As measured, GaN (P63mc) has a hole mass of 0.6 m_e (300 K). Calculations on GaN (gallium nitride) (P63/mmc) with rev-vdW-DF2 (remark: doubtful) yield a direction-averaged hole mass mh (harmonic mean) of 1.617 m_0.
With MACE-MPA-0 (machine-learned potential), we obtain for wurtzite SiGe (P63mc) a V/N of 21.9 A^3/atom.
With optB88-vdW, we obtain for hcp gold (+1% (11-20) biaxial strain, out-of-plane dimension fixed) (remark: doubtful) a mean density of states in a window of roughly ±0.2 eV centred on EF of 0.296 states/eV per atom.
With PBE, we obtain for KLiTa2O6 (R3) (remark: doubtful: it includes the strain energy of another functional's geometry) a formation energy per atom of -2.72 eV atom⁻¹.
Calculations on WMoO6 (Pmn21) (+1% equibiaxial strain in (010)) with HSE06@PBE yield a calculated band gap of 3.16 eV.
Calculations on TiNbSi4 (F222) ([100] axis strained uniaxially by -1.6%) with PBE yield a mean density of states in a window of roughly ±0.2 eV centred on EF of 0.273 states/eV per atom, an E_strain of 3.982 meV/atom and a σ_uniaxial (tensile > 0) of -5.654 GPa.
In experiments on Na2MoO4 (Fd-3m), the optical gap is 4.57 eV (absorption edge from [F(R)hv]^2 plot, UV-Vis diffuse reflectance). Calculations on Na2MoO4 (sodium molybdate) (Fd-3m) with PBE0@PBE yield a calculated band gap of 6.91 eV.
Calculations on Au2HgIn (P-6m2) (at p = 0.5 GPa) with PBE yield a mean density of states in a window of roughly ±0.4 eV centred on EF of 0.375 states/eV per atom.
With GFN1-xTB (tight binding), we obtain for zinc-blende BP (F-43m) (-3% biaxial strain in the (111) plane) an E_strain of 29.83 meV/atom and a mean in-plane normal stress in the tension-positive convention of -14.06 GPa.
With r²SCAN, we obtain for BAlN2 (P-4m2) (-1.5% (001) biaxial strain, out-of-plane dimension fixed) (remark: doubtful) a direction-averaged hole mass mh (harmonic mean) of 0.720 m_0.
With rigid-ion Morse (force field), we obtain for Ti3SiO8 (C2/m) a V/N of 9.9 A^3/atom.
With PBEsol, we obtain for CSn3O8 (R3m) (on the lattice of CTi3O8) a mean nearest-neighbour distance of 1.629 Å and an average distance from the Sn site to its 4 nearest neighbors of 1.858 Å.
Calculations on Cu3CSe (Amm2) (+1.6% uniaxial strain along [010], other dimensions held) with PBE yield a calculated band gap of 0.00 eV.
With PBEsol, we obtain for InAl2P3 (P3m1) (-3.6% biaxial strain in the (0001) plane, other dimensions held) a static εr of 11.0.
Experimentally, unstrained Ta2O5 (Pmmm) has a volume of 12.73 Å³/atom (diffraction). Calculations on Ta2O5 (Pmmn) (+1.2% biaxial strain in the (001) plane) with PBEsol yield a V/N of 14.1 A^3/atom.
Calculations on MgAl (R-3m) (+0.5% uniaxial strain along [1-100]) with PBEsol yield a lattice constant a of 3.046 Å, a length of lattice vector c of 14.38 Å, a mass density of 2.218 g/cm^3, a mean nearest-neighbour distance of 2.970 Å, a shortest Mg–neighbor distance in the first coordination shell of 2.970 Å and a longest Mg–X distance (X = first-shell neighbor) of 3.046 Å.
Calculations on SnHfSiO6 (P2) (at the lattice parameters of SnGeSiO6) with PBE yield an electron effective mass m* of 0.67 m_0.
In the lab, ZnO (P63mc) shows a bulk modulus of 142.6 GPa (zincite, single crystal, 298 K, adiabatic, constant electric field). Calculations on zincite (zinc oxide) with PBEsol yield a K0 of 146 GPa.
With GW (G₀W₀@PBEsol), we obtain for Mo2SeTe3 (P3m1) ([0001] axis strained uniaxially by -1.6%) a calculated band gap of 0.83 eV.
Calculations on SrRuO3 (Imma) with r²SCAN yield a formation energy per atom of -2.05 eV atom⁻¹.
Calculations on InAlZnO4 (R3m) with LDA yield a formation energy per atom of -2.31 eV atom⁻¹.
Calculations on CdHg4S5 (P3m1) with PET-OMat-S (machine-learned potential) yield an arithmetic mean of the Voigt and Reuss shear moduli of 16.10 GPa, an aggregate Young's modulus Y (VRH) of 43.65 GPa, a stiffness matrix element C11 of 72.32 GPa, a stiffness matrix element C12 of 42.20 GPa, a stiffness matrix element C13 of 35.48 GPa and a stiffness matrix element C33 of 84.32 GPa.
When MgZn2O3 (alloy, P63mc) is measured, the band gap is 3.99 eV (film, optical transmission). Calculations on MgZn2O3 (P3m1) (-1.2% equibiaxial strain in (0001)) with PBEsol yield a calculated band gap of 1.12 eV.
With HSE06, we obtain for SnMoTe4 (P-6m2) a calculated band gap of 0.00 eV.